First-principles data

Formula & Symmetry & Theory & V/N [Å³ per atom] & observed \\
\hline
U(PO$_4$)(OH) & Cmce & r²SCAN+U & 12.5 & volume = 12.10 Å³/atom (293 K, diffraction) \\
CdHfBr$_6$ & P$\bar{3}$1c & r²SCAN+rVV10 & 30.8 & - \\
Ba$_3$Ge$_2$As$_4$ & C2/c & r²SCAN+rVV10 & 31.0 & - \\
RbKLi$_2$Te$_2$ & P4mm & r²SCAN+rVV10 & 30.7 & - \\
Ag$_3$VS$_4$ & P$\bar{4}$3m & r²SCAN+rVV10 & 26.0 & - \\
BaPu2Se4 & Cmcm & r²SCAN+rVV10 & 30.4 & - \\
Cs2ZnBr4 & P21/m & r²SCAN+rVV10 & 36.9 & Cs2ZnBr4 (Pnma): volume = 38.24 Å³/atom (diffraction) \\
NbRh & Pmma & r2SCAN & 15.7 & volume = 15.25 Å³/atom (diffraction) \\
SmMn$_2$Si$_2$ & I4/mmm & r2SCAN & 17.3 & - \\
LaPt2Al4 & Pnma & r2SCAN & 18.7 & - \\
AcCm$_3$(PO$_4$)$_4$ & Cm & r2SCAN & 13.4 & - \\
C$_9$H$_{14}$N$_2$O$_2$ & P2$_1$ & r²SCAN+rVV10 & 8.1 & - \\
CrNbSe4 & P-6m2 & r²SCAN+rVV10 & 21.6 & - \\
Fe2WAl & P4/mmm & r2SCAN & 13.3 & - \\
MgNiRh$_2$B & P4/mmm & r2SCAN & 12.7 & - \\
Sc3MgFe & Pmma & r2SCAN & 21.3 & - \\